Simulation summary

When YRu3GaBi [P-6m2] is calculated with PBEsol, the calculated E_gap is 0.00 eV.
We ran PBE on BaSiSb2 [P3m1] and found that its calculated E_gap is 0.00 eV.
We ran SCAN on HfZrO4 [P-4m2] (+1.5% biaxial strain in the (001) plane) and found that its calculated E_gap is 4.49 eV.
We ran HSE06@PBE on MgZnO2 [P3m1] (-0.5% (0001) biaxial strain) and found that its calculated E_gap is 3.30 eV. In the lab, MgZnO2 (alloy, P63mc) shows a band gap of 4.5 eV (film).
When InAl4N5 [R-3m] (-2.25% (0001) biaxial strain) is calculated with mBJ, the calculated E_gap is 4.11 eV. Measurements on Al0.8In0.2N (alloy, P63mc) find a band gap of 4.24 eV (film, along c, 300 K, spectroscopic ellipsometry).
When Co4GeSi3 [R3] (-2% (10-10) biaxial strain) is calculated with PBE, the calculated E_gap is 0.00 eV.
When CdZn3O4 [Cm] ((001) plane strained biaxially by +2.25%, remaining dimensions unchanged) is calculated with HSE06@PBE, the calculated E_gap is 1.80 eV. In the lab, CdZn3O4 (alloy, P63mc) shows a band gap of 2.46 eV (film, near-band-edge luminescence).
We ran GW (G0W0@PBE) on magnesium titanate [R3m] and found that its calculated E_gap is 3.32 eV. When MgTiO3 (geikielite, R-3) is measured, the band gap is 3.7 eV.
When Mg2Cd3HgTe6 [Cm] is calculated with HSE06@PBE, the calculated E_gap is 1.48 eV.
We ran PBE on EuOs4Sb12 [Im-3] (+2% uniaxial strain along [111]) and found that its calculated E_gap is 0.00 eV.
When Cs2KInI6 [Fm-3m] (-1.2% (001) biaxial strain) is calculated with HSE06@PBE, the calculated E_gap is 2.14 eV.
When Ba2TiSnO6 [P4mm] is calculated with HSEsol, the calculated E_gap is 3.66 eV.
We ran HSE06@PBE on KNaPdH4 [I-4m2] and found that its calculated E_gap is 3.54 eV.
We ran GW (G0W0@LDA) on wurtzite gallium arsenide [P63mc] and found that its calculated E_gap is 0.92 eV. In the lab, GaAs (phase not stated) shows a band gap of 1.42 eV (298 K, direct, high purity).
When Ge2ScGaS5 [P3m1] (at 4 GPa) is calculated with rev-vdW-DF2, the calculated E_gap is 0.00 eV.
When PbCaTi2O6 [P4/mmm] is calculated with PBE, the calculated E_gap is 1.89 eV.